Task: estimate the DFT-r2SCAN result for NaCaLaBr₆ (P3) (same cell size and shape as NaSrLaBr₆).
Answer: static dielectric constant 13.5

Q: What does DFT-PBEsol give for 21R-SiC (uniaxial ε_[1-100] = +3.6%, ε_⊥ = 0)?
A: The static dielectric constant is 10.8.
Measurements on unstrained SiC (phase not stated) find a static permittivity of 9.6 (table mostly at 300 K).

Task: estimate the DFT-r2SCAN result for ZnZrF6 (R-3).
Answer: static dielectric constant 7.3

Task: estimate the DFT-r2SCAN result for BaV₂PdO₈ (P-3) ((11-20)-plane biaxial strain: -1%).
Answer: static dielectric constant 11.3

Task: estimate the DFT-PBEsol result for Tl₃VSe₄ (I-43m) ((111)-plane biaxial strain: +3%).
Answer: static dielectric constant 24.3

Q: What does DFT-r2SCAN give for Cs₃Au₂I (P4/mmm)?
A: The static dielectric constant is 7.9.

Q: What does DFT-r2SCAN give for SrCa₅P₃At₃ (Cm) (under 6 GPa pressure)?
A: The static dielectric constant is 10.1.

Q: What does DFT-PBEsol give for KIrSe2 (P-3m1) (remark: doubtful)?
A: The static dielectric constant is 12.0.

Q: What does DFT-PBEsol give for Al₄GeO₈ (C2/m) (-1% strain applied along the [100] axis)?
A: The static dielectric constant is 8.8.

Task: estimate the DFT-PBEsol result for YIn₂Ga₂N₅ (Imm2) (remark: doubtful).
Answer: static dielectric constant 13.4

Task: estimate the DFT-PBEsol result for SrInSnH (P3m1) (remark: doubtful).
Answer: static dielectric constant 26.9

Q: What does DFT-r2SCAN give for Al₃BN₄ (P-43m) ((110)-plane biaxial strain: -0.5%)?
A: The static dielectric constant is 9.5.

Task: estimate the DFT-PBEsol result for Ba₂LuAsO₆ (Fm-3m).
Answer: static dielectric constant 20.0

Q: What does DFT-PBEsol give for Al₅C₃N (P6₃mc) (+0.5% strain applied along the [11-20] axis)?
A: The static dielectric constant is 15.4.

Q: What does DFT-PBEsol give for Li₂LuO₆I (R-3) (under 8 GPa pressure)?
A: The static dielectric constant is 13.4.

Q: What does DFT-r2SCAN give for NaLiCdO₂ (C2/m)?
A: The static dielectric constant is 10.8.

Q: What does SOGGA11 give for wurtzite BP (P6₃mc) (-2.4% strain applied along the [0001] axis)?
A: The static dielectric constant is 9.6.
As measured, unstrained BP (F-43m) has a static permittivity of 11.

Q: What does DFT-PBEsol give for hexagonal InGaO₃ (P6₃/mmc) (-2.25% strain applied along the [11-20] axis)?
A: The static dielectric constant is 12.7.

Task: estimate the DFT-PBEsol result for YInO3 (Pna21) (on the lattice of BiInO3).
Answer: static dielectric constant 22.0
Experimentally, unstrained YInO3 (P63cm) has a static permittivity of 10 (295 K, impedance spectroscopy).

Q: What does DFT-PBEsol give for LiYS₂ (R3m)?
A: The static dielectric constant is 20.5.

Task: estimate the DFT-r2SCAN result for LiAg₃TiSe₂S₂ (Cmm2).
Answer: static dielectric constant 17.0

Task: estimate the DFT-PBEsol result for Ga₂AlBAs₄ (I-42m) (remark: doubtful).
Answer: static dielectric constant 13.9

Task: estimate the DFT-PBEsol result for PbBiO₂F (P2₁/m).
Answer: static dielectric constant 24.6

Task: estimate the DFT-PBEsol result for InOF (P2₁/c) (same cell size and shape as ScOF) (remark: doubtful).
Answer: static dielectric constant 9.6

Task: estimate the DFT-r2SCAN result for Sc2O3 (R-3) (on the lattice of In2O3).
Answer: static dielectric constant 26.4
As measured, unstrained Sc2O3 (phase not stated) has a static permittivity of 14 (single crystal, 298 K, 50 Hz to 50 kHz).

Task: estimate the DFT-PBEsol result for Mg₄BeCdTe₆ (Cm).
Answer: static dielectric constant 8.8

Task: estimate the DFT-PBEsol result for ordered Cs₀.₇₅K₀.₂₅HO (P1) (remark: doubtful: it relaxed to a cell whose proportions differ from the given one's by over 8%).
Answer: static dielectric constant 12.1

Q: What does DFT-r2SCAN give for MgYScHfO₆ (R3) ((0001)-plane biaxial strain: -1.2%)?
A: The static dielectric constant is 15.3.

Task: estimate the DFT-PBEsol result for K4SiGeP4 (I222) (+1% uniaxial strain along [001]).
Answer: static dielectric constant 10.7

Task: estimate the DFT-PBEsol result for ordered InTe₀.₅S₀.₅ (Pmn2₁) (remark: doubtful).
Answer: static dielectric constant 24.9

Q: What does DFT-r2SCAN give for LaPbSbO6 (P312) (+2% biaxial strain in the (11-20) plane, other dimensions held)?
A: The static dielectric constant is 17.0.

Q: What does r2SCAN+D4 give for CaHOF (R3m) (+1.6% biaxial strain in the (0001) plane)?
A: The static dielectric constant is 5.3.